According to DFT (PBEsol), tetragonal AlInN₂ in P4̄m2 (under 2 GPa pressure) has a cell volume per atom of 12.6 Å³ per atom.

According to PET-MAD-S 1.6 (machine-learned potential), rhombohedral Ag₂BiNaCl₆ in R3 (under 6 GPa pressure) has a cell volume per atom of 22.2 Å³ per atom.

According to DFT (PBEsol), monoclinic GaCdAgTe₂Se in Cc (+1.5% isotropic strain within the (100) plane) has a cell volume per atom of 29.7 Å³ per atom.

At the DFT (r2SCAN) level, monoclinic CdAu₄Hf in C2/m shows a cell volume per atom of 18.5 Å³ per atom.

According to DFT (PBEsol), rhombohedral Hg₅SSeTe₃ in R3m (-0.8% isotropic strain within the (0001) plane) has a cell volume per atom of 31.3 Å³ per atom.

At the PET-OMAD-S (machine-learned potential) level, Cu2GeP2 in I-42d shows a cell volume per atom of 16.1 Å³ per atom.

At the DFT (PBEsol) level, chalcopyrite copper gallium telluride shows a cell volume per atom of 26.8 Å³ per atom.

According to r²SCAN+D4, monoclinic C₁₈H₈N₄O₂ in C2/m (under 2 GPa pressure) has a cell volume per atom of 8.8 Å³ per atom. When C18H8N4O2 (C2/m) at ambient pressure is measured, the volume is 10.04 Å³/atom (296 K, diffraction).

According to PET-MAD-S 1.6 (machine-learned potential), tetragonal Pt₁₀ZnTiP₂ in I4/mmm has a cell volume per atom of 15.1 Å³ per atom.

At the r²SCAN+rVV10 level, orthorhombic Mo₅WTa₆ in Immm shows a cell volume per atom of 16.5 Å³ per atom.

At the DFT (PBEsol) level, Ag3CuBr8 in R-3m (at 2 GPa) shows a cell volume per atom of 23.4 Å³ per atom.

At the DFT (r2SCAN) level, Zr7W6O30 in P3 shows a cell volume per atom of 13.9 Å³ per atom.